Task: estimate the MACE-MPA-0 (machine-learned potential) result for tetragonal AlTi2La3O9 (P4/mmm).
Answer: C44 86.04 GPa, VRH Poisson's ratio 0.302, vL (polycrystal) 7.167 km s⁻¹, transverse wave speed cT in a polycrystalline solid 3.815 km s⁻¹ and ΘD (elastic) 554.8 K

Task: estimate the MACE-MPA-0 (machine-learned potential) result for hexagonal Mo3W2N5 (P-6m2).
Answer: C44 185.6 GPa

Task: estimate the MACE-MPA-0+D3(BJ) (machine-learned potential) result for rhombohedral Ge3Si3N8 (R3).
Answer: C44 105.0 GPa, VRH Poisson's ratio 0.275, empirically predicted hardness HV 17.96 GPa, vL (polycrystal) 9.060 km s⁻¹, transverse wave speed cT in a polycrystalline solid 5.050 km s⁻¹ and ΘD (elastic) 763.7 K

Task: estimate the MACE-MPA-0 (machine-learned potential) result for tetragonal Cu3PdAs2 (P-4m2).
Answer: C44 6.09 GPa

Task: estimate the SevenNet-l3i5 (machine-learned potential) result for rhombohedral CoIrSi4 (R-3m).
Answer: C44 35.53 GPa

Task: estimate the MACE-MPA-0+D3(BJ) (machine-learned potential) result for trigonal AlBN2 (P3m1).
Answer: C44 101.7 GPa, VRH Poisson's ratio 0.259, empirically predicted hardness HV 20.07 GPa, vL (polycrystal) 11.02 km s⁻¹, transverse wave speed cT in a polycrystalline solid 6.283 km s⁻¹ and ΘD (elastic) 1035 K

Q: What does EAM (force field) give for hcp Al?
A: The C44 is 16.09 GPa.

Q: What does optB88-vdW give for hexagonal GaInSeTe (P-6m2) (remark: doubtful)?
A: The C44 is 8.53 GPa and the VRH Poisson's ratio is 0.274.

Task: estimate the SevenNet-0 (machine-learned potential) result for tetragonal CrZrTiN3 (I4mm).
Answer: C44 63.11 GPa, VRH Poisson's ratio 0.351, vL (polycrystal) 7.821 km s⁻¹, transverse wave speed cT in a polycrystalline solid 3.743 km s⁻¹ and ΘD (elastic) 573.4 K

Q: What does GGA-PBEsol give for cubic RuBaO3?
A: The C44 is 93.27 GPa, the highest spin moment of any atom is 1.083 μB, the VRH Poisson's ratio is 0.274, the vL (polycrystal) is 6.260 km s⁻¹, the transverse wave speed cT in a polycrystalline solid is 3.491 km s⁻¹ and the ΘD (elastic) is 495.9 K.

Q: What does PET-OMat-S (machine-learned potential) give for rhombohedral InAl6N7 (R-3m)?
A: The C44 is 146.9 GPa, the VRH Poisson's ratio is 0.225, the vL (polycrystal) is 9.736 km s⁻¹, the transverse wave speed cT in a polycrystalline solid is 5.799 km s⁻¹ and the ΘD (elastic) is 917.2 K.

Q: What does MACE-MPA-0 (machine-learned potential) give for tetragonal ZnCdSn2O4 (P4/mmm)?
A: The C44 is 17.22 GPa, the VRH Poisson's ratio is 0.413, the vL (polycrystal) is 4.346 km s⁻¹, the transverse wave speed cT in a polycrystalline solid is 1.670 km s⁻¹ and the ΘD (elastic) is 230.1 K.

Q: What does Stillinger-Weber (force field) give for trigonal Zn3S2Te (P3m1)?
A: The C44 is 27.19 GPa, the VRH Poisson's ratio is 0.344, the vL (polycrystal) is 5.746 km s⁻¹, the transverse wave speed cT in a polycrystalline solid is 2.805 km s⁻¹ and the ΘD (elastic) is 330.5 K.

Q: What does MACE-MPA-0 (machine-learned potential) give for rhombohedral In2CuCoLi4 (R3m)?
A: The C44 is 24.97 GPa.

Q: What does MACE-MPA-0 (machine-learned potential) give for rhombohedral ZrSi5C4Ge2 (R3)?
A: The C44 is 47.12 GPa, the VRH Poisson's ratio is 0.309, the vL (polycrystal) is 6.656 km s⁻¹, the transverse wave speed cT in a polycrystalline solid is 3.501 km s⁻¹ and the ΘD (elastic) is 483.1 K.

Q: What does LDA give for tetragonal NbAs (I4_1md)?
A: The C44 is 76.24 GPa, the VRH Poisson's ratio is 0.292, the vL (polycrystal) is 6.101 km s⁻¹, the transverse wave speed cT in a polycrystalline solid is 3.309 km s⁻¹ and the ΘD (elastic) is 426.9 K.
Experimentally, it has a Debye temperature of 450 K (Weyl semimetal phase, single crystal, calorimetric, thermal relaxation calorimetry).

Task: estimate the vdW-DF-cx result for cubic Zn2LiAu (Fm-3m) (lattice fixed to that of AuScZn2).
Answer: C44 51.63 GPa and VRH Poisson's ratio 0.336

Q: What does GGA-PBEsol give for cubic GaZnAu (F-43m)?
A: The C44 is 15.79 GPa, the VRH Poisson's ratio is 0.448, the vL (polycrystal) is 3.311 km s⁻¹, the transverse wave speed cT in a polycrystalline solid is 1.018 km s⁻¹ and the ΘD (elastic) is 131.3 K.

Q: What does GFN1-xTB (tight binding) give for trigonal In6P5As (P3m1)?
A: The C44 is 19.49 GPa.

Task: estimate the LDA result for face-centered cubic Au.
Answer: C44 37.52 GPa, VRH Poisson's ratio 0.438, vL (polycrystal) 3.411 km s⁻¹, transverse wave speed cT in a polycrystalline solid 1.130 km s⁻¹ and ΘD (elastic) 149.9 K
Experiment gives Au (Fm-3m) a C44 of 42 GPa (cubic, single crystal, 296.5 K), a Poisson's ratio of 0.4269 (298 K, quasi-isotropic), a longitudinal speed of sound of 3.24 km/s (approximate), a transverse speed of sound of 1200 m/s (293 K, hard drawn) and a Debye temperature of 170 K (fcc, 298 K).

Q: What does PET-OMat-S (machine-learned potential) give for tetragonal Ni6FeMn (P4/mmm)?
A: The C44 is 133.7 GPa.

Task: estimate the rigid-ion Morse (force field) result for quartz (SiO2) (P3_121).
Answer: C44 49.43 GPa, VRH Poisson's ratio 0.105, vL (polycrystal) 5.936 km s⁻¹, transverse wave speed cT in a polycrystalline solid 3.943 km s⁻¹ and ΘD (elastic) 550.7 K
In experiments on SiO2 (P3121), the C44 is 57.9 GPa (quartz, single crystal, 293 K), the Poisson's ratio is 0.077 (α, isotropic aggregate average), the longitudinal speed of sound is 5900 m/s, or 5.9 km/s (quartz), the transverse speed of sound is 3850 m/s (quartz, single crystal, 0° Y-cut thickness shear, constant field) and the Debye temperature is 558 K (α-quartz, low-temperature limit).

Task: estimate the MACE-MPA-0 (machine-learned potential) result for hexagonal Al3Hf4C6 (P6_3/mmc).
Answer: C44 151.2 GPa, VRH Poisson's ratio 0.234, vL (polycrystal) 6.926 km s⁻¹, transverse wave speed cT in a polycrystalline solid 4.082 km s⁻¹ and ΘD (elastic) 586.9 K

Q: What does PET-MAD-S 1.6 (machine-learned potential) give for Ti4VC2N3 (R3m)?
A: The C44 is 184.0 GPa, the VRH Poisson's ratio is 0.242, the vL (polycrystal) is 9.355 km s⁻¹, the transverse wave speed cT in a polycrystalline solid is 5.461 km s⁻¹ and the ΘD (elastic) is 848.5 K.

Task: estimate the GGA-PBEsol result for tetragonal In4P2AsSb (P-42m).
Answer: C44 33.60 GPa, VRH Poisson's ratio 0.300, empirically predicted hardness HV 3.888 GPa, vL (polycrystal) 4.140 km s⁻¹, transverse wave speed cT in a polycrystalline solid 2.211 km s⁻¹ and ΘD (elastic) 241.3 K

Q: What does MACE-MPA-0 (machine-learned potential) give for rhombohedral InLa2ScO6 (R3)?
A: The C44 is 54.86 GPa, the VRH Poisson's ratio is 0.267, the vL (polycrystal) is 5.246 km s⁻¹, the transverse wave speed cT in a polycrystalline solid is 2.957 km s⁻¹ and the ΘD (elastic) is 403.9 K.

Q: What does rVV10 give for B2NP (P-6m2)?
A: The C44 is 7.10 GPa.

Q: What does GGA-PBE give for cubic TlAgLi2 (Fm-3m)?
A: The C44 is 29.38 GPa and the VRH Poisson's ratio is 0.293.

Q: What does GGA-PBE give for cubic Pd (Fm-3m)?
A: The C44 is 64.88 GPa, the VRH Poisson's ratio is 0.380, the vL (polycrystal) is 4.435 km s⁻¹, the transverse wave speed cT in a polycrystalline solid is 1.951 km s⁻¹ and the ΘD (elastic) is 264.0 K.
In experiments on it, the C44 is 71.7 GPa (single crystal, 300 K, adiabatic), the Poisson's ratio is 0.39 (fcc), the longitudinal speed of sound is 4.68 km/s (polycrystal), the transverse speed of sound is 1900 m/s (fcc) and the Debye temperature is 274 K (low-temperature value).

Task: estimate the SevenNet-l3i5+D3(BJ) (machine-learned potential) result for Ga2PAs (P-4m2).
Answer: C44 45.59 GPa, VRH Poisson's ratio 0.292, empirically predicted hardness HV 5.216 GPa, vL (polycrystal) 4.971 km s⁻¹, transverse wave speed cT in a polycrystalline solid 2.692 km s⁻¹ and ΘD (elastic) 322.3 K

Q: What does SevenNet-l3i5 (machine-learned potential) give for tetragonal Ni3IrSi8 (P4/mmm) (remark: doubtful: it relaxed to a cell whose proportions differ from the given one's by over 8%)?
A: The C44 is 29.33 GPa.

Task: estimate the rVV10 result for rhombohedral MnCl2 (R-3m) (lattice fixed to that of CoCl2).
Answer: C44 10.72 GPa, highest spin moment of any atom 4.324 μB and VRH Poisson's ratio 0.331